## Mo1 S2 Te2 W1 [Cm]
LAK results
calculated min. direct gap: 1.388 eV

## In2TeSe [R3m], sheet, 2 layers
PBE+D3 results
remark: doubtful
ionization potential (IP): 5.54 eV

## Al6 As8 B1 Ga1 [P3m1]
MS2 results
remark: doubtful: it includes the strain energy of another functional's geometry
formation energy per atom: -0.40 eV/atom

## Li2 N2 Pb1 Sr1 [Fmmm]
revTPSS results
remark: doubtful: it includes the strain energy of another functional's geometry
excess enthalpy over a mechanical mixture of P42/mmc LiSrN and P42/mmc LiPbN: -10.79 meV atom⁻¹

## Ca1 O3 Zr1 [P3m1]
LDA results
softest optical mode frequency at q = 0 (negative if unstable): 172.9 1/cm
relative permittivity ε_r (electronic contribution, averaged over directions): 4.671
isotropically averaged refractive index n(λ → ∞): 2.161
Δn (n_e − n_o): -0.067
experiment: Ca1 O3 Zr1 (orthorhombic perovskite, Pnma): refractive index = 2.05 (at 589 nm, least principal value)

## In4 N3 P1 [P-43m]
PBE+D3(BJ) results
remark: doubtful: it includes the strain energy of another functional's geometry
formation energy per atom: 0.09 eV/atom

## 2H-LaBr2, two-dimensional (2D) nanosheet, 4-layer
r²SCAN+D3(BJ) results
DOS within ~0.2 eV of E_F: 1.448 states/eV per atom

## La1 Zn2 [Fd-3m]
BLYP results
DOS within ~0.4 eV of E_F: 0.738 states/eV per atom

## rhombohedral InSe, two-dimensional (2D) nanosheet, 3-layer
PBE0@PBE results
calculated min. direct gap: 1.937 eV
experiment: bulk InSe (rhombohedral, R3m): smallest direct gap = 1.35 eV

## Cu2Al3 [P-3m1], (0001) surface, 15.0 Å film
EAM (force field) results
E_surf: 0.99 J/m^2

## delafossite AgInO2
GGA-PBE results
average volume per atom: 15.6 Å3/atom
experiment: volume = 14.63 Å³/atom (diffraction)

## Pd3 Pt1 Te4 [P-3m1]
GGA-PBEsol results
average volume per atom: 21.1 Å3/atom

## Mg1 S6 Zn5 [P31m]
GLLB-SC results
calculated VBM–CBM gap: 4.07 eV

## I6 Li1 Na1 O16 [P-4]
GGA-PBE results
average volume per atom: 16.4 Å3/atom

## rock-salt ZnO (110) surface, 10.6 Å thick film
LDA results
remark: doubtful: it includes the strain energy of another functional's geometry
E_surf: 1.85 J/m^2

## Nb1 P2 Ta1 (11-20) surface [P-6m2], 8.3 Å thick film
GGA-PBE results
work function φ: 4.12 eV

## Hf1 Ir2 Si4 Ti1 [Pm], neutral point defect V_Si (site 4 of 4), supercell size: 32 atoms
r²SCAN results
DOS within ~0.4 eV of E_F: 0.484 states/eV per atom

## stishovite (SiO2) [P4_2/mnm], (110)-oriented surface, 9.0 Å thick film
non-SCC DFTB (tight binding) results
E_surf: 0.68 J/m^2
experiment: SiO2 (phase not stated): mean surface energy = 0.287 J/m² (surface free energy in vacuo)

## MgCdZn3O5 [R3m], Sn substituting for Cd, 1 in 4
GGA-PBE results
energy of substitution: -0.43 eV

## 1T-TiSe2
PBE+rVV10L results
DOS within ~0.2 eV of E_F: 0.310 states/eV per atom
Fermi velocity averaged over the Fermi surface: 3.868 10⁵ m/s

## Al4 Ga1 [P-1], neutral point defect V_Ga, in the aluminum-rich limit, using a cell of 35 atoms
SevenNet-l3i5 (machine-learned potential) results
formation enthalpy: 0.35 eV

## As1 Ga2 N1 [R3m]
GGA-PBEsol results
formation energy per atom: -0.11 eV/atom

## As1 In4 N2 P1 [P-42m]
LDA results
average volume per atom: 20.2 Å3/atom

## Mo3 S4 Te4 W1 [P3m1], neutral point defect W_Mo (site 2 of 3), 36-atom supercell, referenced to the pure elements
GGA-PBEsol results
remark: doubtful: it includes the strain energy of another functional's geometry
formation enthalpy: 0.18 eV

## H2 Ti1 Zr1 [Pm]
GGA-PBEsol results
DOS within ~0.4 eV of E_F: 0.640 states/eV per atom

## Mo1 Se2 Te2 W1 [Pm]
optB88-vdW results
remark: doubtful
electron effective mass: 0.55 m_e

## GeSi5 [P-1], Sn substituting for Ge, 1 in 4
PET-MAD-S 1.6 (machine-learned potential) results
energy of substitution: 0.64 eV

## AgBiMo2O8 [I-4]
MACE-MPA-0 (machine-learned potential) results
average volume per atom: 14.1 Å3/atom

## Si3Ge2Sn [Imm2]
HSE06 results
calculated min. direct gap: 0.915 eV

## hexagonal MoP (11-20) surface, 11.3 Å thick film
PET-OMat-S (machine-learned potential) results
E_surf: 2.29 J/m^2

## B1 NbC (001) surface, 17.9 Å thick film
RPBE results
DOS within ~0.2 eV of E_F: 0.390 states/eV per atom

## Hg2 K1 (100) surface [Imma], 5.1 Å thick film
GGA-PBEsol results
remark: doubtful
DOS within ~0.2 eV of E_F: 0.395 states/eV per atom